{"compound": "rhombohedral As", "experiment": "Young's modulus = 75.8 GPa, C11 = 130 GPa (trigonal, single crystal, 298 K), C12 = 30.3 GPa (single crystal, ultrasonic pulse echo), C13 = 62.3 GPa (295 K, quoted from Pace et al.)", "method": "LDA", "isotropic shear modulus [GPa]": 44.2, "Young's modulus (isotropic average) [GPa]": 107, "Poisson's ratio of a randomly oriented polycrystal": 0.211, "elastic stiffness coefficient c11 [GPa]": 158, "elastic stiffness coefficient c12 [GPa]": 46.9, "elastic stiffness coefficient c13 [GPa]": 33.0}
{"compound": "α-BiB3O6", "space_group": "C2", "method": "MS2", "isotropic shear modulus [GPa]": 28.4, "Young's modulus (isotropic average) [GPa]": 71.7, "Poisson's ratio of a randomly oriented polycrystal": 0.261, "elastic stiffness coefficient c11 [GPa]": 202, "elastic stiffness coefficient c12 [GPa]": 69.1, "elastic stiffness coefficient c13 [GPa]": 66.0}
{"compound": "rock-salt NaF", "space_group": "Fm-3m", "experiment": "shear modulus = 31 GPa (cubic, polycrystal, 293 K), Young's modulus = 77 GPa (cubic, 293 K, polycrystal average from single-crystal data), Poisson's ratio = 0.24 (cubic, 293 K, polycrystal average from single-crystal data), C11 = 108.5 GPa (4.2 K), C12 = 24.2 GPa (single crystal)", "method": "r2SCAN+rVV10", "isotropic shear modulus [GPa]": 36.8, "Young's modulus (isotropic average) [GPa]": 90.8, "Poisson's ratio of a randomly oriented polycrystal": 0.235, "elastic stiffness coefficient c11 [GPa]": 127, "elastic stiffness coefficient c12 [GPa]": 22.0, "elastic stiffness coefficient c13 [GPa]": 22.0}
{"compound": "half-Heusler TiNiSn", "space_group": "F-43m", "experiment": "shear modulus = 67.5 GPa (half-Heusler, isotropic polycrystal, printed as c44, RUS), Young's modulus = 171.6 GPa (half-Heusler, polycrystal, RUS), Poisson's ratio = 0.271 (half-Heusler, polycrystal, hot-pressed)", "method": "r2SCAN+D3", "isotropic shear modulus [GPa]": 79.3, "Young's modulus (isotropic average) [GPa]": 201, "Poisson's ratio of a randomly oriented polycrystal": 0.265, "elastic stiffness coefficient c11 [GPa]": 257, "elastic stiffness coefficient c12 [GPa]": 85.2, "elastic stiffness coefficient c13 [GPa]": 85.2}
{"compound": "W", "space_group": "Im-3m", "experiment": "shear modulus = 150 GPa, Young's modulus = 407 GPa (bcc, 298 K), Poisson's ratio = 0.28 (bulk), C11 = 522.4 GPa (single crystal, 300 K), C12 = 198 GPa (bcc)", "method": "rev-vdW-DF2", "isotropic shear modulus [GPa]": 153, "Young's modulus (isotropic average) [GPa]": 396, "Poisson's ratio of a randomly oriented polycrystal": 0.291, "elastic stiffness coefficient c11 [GPa]": 536, "elastic stiffness coefficient c12 [GPa]": 207, "elastic stiffness coefficient c13 [GPa]": 207}
{"compound": "triclinic CuWO4", "space_group": "P-1", "method": "BLYP", "isotropic shear modulus [GPa]": 32.2, "Young's modulus (isotropic average) [GPa]": 81.7, "Poisson's ratio of a randomly oriented polycrystal": 0.267, "elastic stiffness coefficient c11 [GPa]": 120, "elastic stiffness coefficient c12 [GPa]": 75.3, "elastic stiffness coefficient c13 [GPa]": 69.8}
{"compound": "layered perovskite Sr2RuO4", "experiment": "shear modulus = 66.8 GPa (a Voigt average, at room temperature, from the elastic constants, on a single crystal), C11 = 232 GPa (single crystal, 300 K, resonant ultrasound spectroscopy), C12 = 128 GPa (single crystal, 4 K, pulse-echo ultrasound), C13 = 85 GPa (tetragonal layered perovskite, single crystal, 4 K, resonant ultrasound spectroscopy)", "method": "r²SCAN", "isotropic shear modulus [GPa]": 78.1, "Young's modulus (isotropic average) [GPa]": 199, "Poisson's ratio of a randomly oriented polycrystal": 0.274, "elastic stiffness coefficient c11 [GPa]": 314, "elastic stiffness coefficient c12 [GPa]": 63.0, "elastic stiffness coefficient c13 [GPa]": 79.4}
{"compound": "BGO (Bi4Ge3O12)", "experiment": "C11 = 115.8 GPa (single crystal, 298 K), C12 = 27 GPa (single crystal, 298 K)", "method": "r2SCAN+D3", "isotropic shear modulus [GPa]": 46.8, "Young's modulus (isotropic average) [GPa]": 112, "Poisson's ratio of a randomly oriented polycrystal": 0.199, "elastic stiffness coefficient c11 [GPa]": 128, "elastic stiffness coefficient c12 [GPa]": 29.0, "elastic stiffness coefficient c13 [GPa]": 29.0}
{"compound": "B1 AgCl", "experiment": "shear modulus = 7.94 GPa (rock salt, 295 K, Hill average of single-crystal elastic constants, ultrasonic pulse), Young's modulus = 19.99 GPa (single crystal), Poisson's ratio = 0.41 (cerargyrite), C11 = 58.6 GPa (295 K), C12 = 36.2 GPa (NaCl type, single crystal, 298 K)", "method": "PBE0", "isotropic shear modulus [GPa]": 8.36, "Young's modulus (isotropic average) [GPa]": 23.5, "Poisson's ratio of a randomly oriented polycrystal": 0.408, "elastic stiffness coefficient c11 [GPa]": 55.9, "elastic stiffness coefficient c12 [GPa]": 36.1, "elastic stiffness coefficient c13 [GPa]": 36.1}
{"compound": "monazite-type CePO4", "experiment": "shear modulus = 58 GPa (polycrystal), Young's modulus = 150 GPa (polycrystal)", "method": "BLYP", "isotropic shear modulus [GPa]": 44.9, "Young's modulus (isotropic average) [GPa]": 117, "Poisson's ratio of a randomly oriented polycrystal": 0.300, "elastic stiffness coefficient c11 [GPa]": 209, "elastic stiffness coefficient c12 [GPa]": 66.7, "elastic stiffness coefficient c13 [GPa]": 67.1}
{"compound": "Cu", "experiment": "shear modulus = 48.3 GPa (fcc), Young's modulus = 125 GPa (annealed), Poisson's ratio = 0.35 (fcc, 293 K), C11 = 170 GPa (single crystal, 300 K, ultrasonic pulse-echo), C12 = 121.4 GPa (cubic, single crystal, 298 K)", "method": "r2SCAN+D3", "isotropic shear modulus [GPa]": 62.9, "Young's modulus (isotropic average) [GPa]": 169, "Poisson's ratio of a randomly oriented polycrystal": 0.341, "elastic stiffness coefficient c11 [GPa]": 217, "elastic stiffness coefficient c12 [GPa]": 156, "elastic stiffness coefficient c13 [GPa]": 156}
{"compound": "CaIrO3", "space_group": "Cmcm", "method": "BLYP", "isotropic shear modulus [GPa]": 66.3, "Young's modulus (isotropic average) [GPa]": 173, "Poisson's ratio of a randomly oriented polycrystal": 0.304, "elastic stiffness coefficient c11 [GPa]": 345, "elastic stiffness coefficient c12 [GPa]": 79.2, "elastic stiffness coefficient c13 [GPa]": 57.3}